Computed values

1. orthorhombic TiNiSi, (001)-oriented surface, 10.5 Å thin film: DFT-PBE work function 3.90 eV
2. IrCo<sub>2</sub>Ni, (100) surface slab, thickness ≈ 10 Å, indexed as {100} in the underlying tetragonal cell: DFT-PBEsol net magnetization 1.12 μ_B/atom
3. orthorhombic CdZnGeO<sub>4</sub> [Imma]: DFT-PBEsol length of lattice vector a 5.983 Å, lattice parameter b 6.080 Å, lattice constant c 8.899 Å, calculated density 6.451 g/cm3, average distance from each atom to its closest neighbor 1.966 Å, mean Cd–neighbor distance (4 nearest neighbors) 2.142 Å
4. orthorhombic ordered TiGa<sub>0.5</sub>Al<sub>0.5</sub> [Pmmm], (110)-oriented surface, 11.6 Å thin film: PET-OMAD-S (machine-learned potential) surface energy per unit area 1.75 J m-2
5. Ga2YAl2N5 [Cm]: SevenNet-0 (machine-learned potential) atomic volume 10.2 A^3/atom
6. ScInGa2O6 [R3]: WC energy of mixing ΔE<sub>mix</sub> (reference states: ScIn<sub>3</sub>O<sub>6</sub> and ScGa<sub>3</sub>O<sub>6</sub>, both in space group R3) 7.522 meV/atom
7. lanthanum monoselenide (LaSe), (110) surface slab, ≈8 Å thick, La → Pb substitution at the outermost La sites: DFT-PBEsol work function 3.67 eV
8. rhombohedral ScBiGa<sub>2</sub>O<sub>6</sub> [R3]: B3LYP calculated bandgap energy 4.68 eV
9. β-Nb2N [P-31m]: DFT-r2SCAN density of states within about 0.4 eV of the Fermi energy 0.383 states/eV per atom
10. cuprite red copper oxide, (111)-oriented surface, 5.0 Å thin film: DFT-PBE valence band maximum below the vacuum level 5.22 eV; vs observed: ionisation energy 5.78 eV ((111) face, 90 K, 6 eV laser photoemission)
11. Al6P5N [P31m], S substituting for P (site 1 of 2), 1 in 15: DFT-PBEsol (remark: doubtful) substitution energy E<sub>sub</sub> -0.18 eV
12. ZrHfTi2N4 [C2/m]: MACE-MPA-0 (machine-learned potential) transverse sound velocity v<sub>t</sub> of the polycrystalline aggregate 4.048 km/s, Debye temperature derived from elastic moduli 607.2 K